{"formula": "Ge5Te4Se", "sg": "R3m", "case": "temperature: 600, bands: hse06, carriers: electrons, doping: 19", "xc": "strained cells' levels (r²SCAN, without spin-orbit coupling)", "CBM deformation potential E_def [eV]": 2.8}
{"formula": "GaLaO", "sg": "P4/nmm", "xc": "r2SCAN meta-GGA", "net spin moment [Bohr magnetons per atom]": 0.00}
{"formula": "Tc2Sc", "sg": "Fd-3m", "xc": "r2SCAN meta-GGA", "formation enthalpy [eV atom⁻¹]": -0.29}
{"formula": "CuLiSb (0001) surface", "sg": "P-6m2", "case": "another cut", "xc": "r2SCAN meta-GGA", "γ_surf [J/m²]": 0.48}
{"formula": "Sn2PbPoTe2", "sg": "I4/mmm", "case": "carriers: electrons", "xc": "HSE06 without spin-orbit coupling, over all directions", "effective mass of electrons [mₑ]": 0.13}
{"formula": "Al3Tl4Si3O12F (110) surface", "sg": "P-43n", "xc": "r2SCAN meta-GGA", "ionization energy [eV]": 5.27}
{"formula": "thallous oxide (Tl2O)", "sg": "P-3m1", "case": "carriers: holes", "xc": "full matrix elements in PBEsol, on HSE06's bands", "hole mobility calculated with full matrix elements [cm²/(V s)]": 84}
{"formula": "SnBi2S4", "sg": "Pnma", "xc": "r2SCAN meta-GGA", "formation enthalpy [eV atom⁻¹]": -0.42}
{"formula": "Cu2Be7SnTe10", "sg": "P-421m", "xc": "r2SCAN meta-GGA", "B_0 [GPa]": 57}
{"formula": "Mo4Ga3Se11", "sg": "P321", "xc": "r2SCAN meta-GGA", "electronic contribution to the dielectric constant from r2SCAN": 10.09}
{"formula": "Sn4Rb2TeBr8", "sg": "I4/m", "xc": "HSEsol", "mean atomic volume [Å³ per atom]": 36.2}
{"formula": "NbZr3N2", "sg": "Amm2", "xc": "DFT (PBEsol)", "formation enthalpy [eV atom⁻¹]": -1.28}
{"formula": "BaCeP2", "sg": "Fd-3m", "xc": "r²SCAN+rVV10", "ρ_calc [g/cc]": 4.91, "cohesive energy E_c [eV atom⁻¹]": 4.86}
{"formula": "ZnAl2B6", "sg": "P6/mmm", "xc": "r²SCAN+rVV10", "net spin moment [Bohr magnetons per atom]": 0.00}
{"formula": "Pd5Mg4Li12Ge5Te3", "sg": "R3m", "xc": "r²SCAN+rVV10", "net spin moment [Bohr magnetons per atom]": 0.00}
{"formula": "Tc2PaY2", "sg": "C2/c", "xc": "r2SCAN meta-GGA", "logarithmic average phonon frequency ω_log in r2SCAN [meV]": 12.6, "clean-limit London penetration depth (r2SCAN) [nm]": 103, "clean-limit coherence length (r2SCAN) [nm]": 266, "spread of SC gap Δ(k) over the FS, r2SCAN [%]": 90, "λ⟨ω²⟩ (r2SCAN) [meV²]": 99}
{"formula": "BeNi2Si2", "sg": "P-3m1", "xc": "phonons alone in r²SCAN, at 300 K", "electron λ_mfp (300 K, r2SCAN) [nm]": 20.9}
{"formula": "Ir2B", "sg": "P42/mnm", "xc": "r²SCAN, with independent particles", "Im(ñ) of the film at 365 nm": 2.54, "film n at 365 nm": 2.33}
{"formula": "vanadium difluoride (VF2)", "sg": "P-3m1", "case": "temperature: 300", "xc": "HSE06+D3", "remark": "without scattering by spins", "κ_ph at 300 K along the most thermally conductive direction, from the BTE at the HSE06 level [W m⁻¹ K⁻¹]": 37.05, "orientation-averaged phonon thermal conductivity at 300 K excluding phonon-isotope scattering (BTE with the HSE06 hybrid functional) [W m⁻¹ K⁻¹]": 25.96, "phonon thermal conductivity along a at 300 K from the BTE with HSE06 force constants [W m⁻¹ K⁻¹]": 37.05, "κ_L along b at 300 K (BTE, HSE06) [W m⁻¹ K⁻¹]": 37.05, "κ_L,c (300 K, BTE, HSE06) [W m⁻¹ K⁻¹]": 3.78}
{"formula": "thallium monotelluride (TlTe)", "sg": "Fm-3m", "xc": "r²SCAN+rVV10", "formation enthalpy [eV atom⁻¹]": -0.22, "experimental value": "TlTe (I4/mcm): formation enthalpy -45 kJ/mol, or -0.233 eV per atom (at 298 K, by electromotive force measurements)"}
{"formula": "AlZn2PSe2", "sg": "Cmc21", "xc": "r²SCAN+rVV10", "ρ_calc [g/cc]": 4.42, "ΔE vs. competing phases [meV/atom]": 16, "cohesive energy E_c [eV atom⁻¹]": 3.46}
{"formula": "Ba2HfTaO6", "sg": "Fm-3m", "case": "(210) surface", "xc": "r²SCAN+rVV10", "γ_surf [J/m²]": 1.52}
{"formula": "OsZrTe", "sg": "F-43m", "xc": "r²SCAN+rVV10", "shear modulus [GPa]": 75, "modulus of elasticity in tension [GPa]": 195}
{"formula": "AlN", "sg": "Fm-3m", "case": "(100) surface", "xc": "r²SCAN+rVV10", "ionization energy [eV]": 4.90, "experimental value": "AlN (P63mc): ionisation energy 9.5 eV (air-exposed epitaxial film, unchanged after sputter and anneal, synchrotron ARUPS)"}
{"formula": "Ru2NbTi (103) surface", "sg": "P4/mmm", "xc": "DFT (PBEsol)", "workfunction [eV]": 4.22}
{"formula": "Ta7Ti5C8", "sg": "R3m", "xc": "r2SCAN meta-GGA", "B_0 [GPa]": 253}
{"formula": "Cs3VTe3S", "sg": "Pnma", "case": "temperature: 300", "xc": "r²SCAN+rVV10", "lattice thermal conductivity along the most conductive direction at 300 K (BTE, r2SCAN) [W m⁻¹ K⁻¹]": 0.21, "direction-averaged phonon thermal conductivity of the isotopically pure crystal at 300 K from the Boltzmann transport equation with r2SCAN [W m⁻¹ K⁻¹]": 0.20, "proportion of heat-carrying phonon scattering due to four-phonon interactions in an r2SCAN BTE calculation at 300 K [%]": 22.0, "phonon mean-free-path at a normalised accumulated thermal conductivity of 0.5 at 300 K (Peierls–Boltzmann equation, r²SCAN) [nm]": 4.8, "lattice thermal conductivity κ_a at 300 K from r2SCAN BTE calculations [W m⁻¹ K⁻¹]": 0.20, "lattice thermal cond. κ_latt ∥ b (T = 300 K, r2SCAN, Boltzmann eq.) [W m⁻¹ K⁻¹]": 0.19}
{"formula": "Ba2OSe", "sg": "P3121", "xc": "r²SCAN+rVV10", "B_0 [GPa]": 39}
{"formula": "aluminium antimonate (AlSbO4)", "sg": "I41md", "xc": "r2SCAN meta-GGA", "ρ_calc [g/cc]": 5.76, "cohesive energy E_c [eV atom⁻¹]": 5.23}
{"formula": "NaMnHTe", "sg": "P-6m2", "xc": "r²SCAN+rVV10", "formation enthalpy [eV atom⁻¹]": -0.43}
{"formula": "Pd20Pm3P7", "sg": "Fm-3m", "xc": "r2SCAN meta-GGA", "mean atomic volume [Å³ per atom]": 15.9}
{"formula": "GaNb2Ta", "sg": "P42/mmc", "xc": "r2SCAN meta-GGA", "ρ_calc [g/cc]": 10.54, "ΔE vs. competing phases [meV/atom]": 80, "cohesive energy E_c [eV atom⁻¹]": 6.12, "Fermi-level density of states [per eV per atom]": 1.35}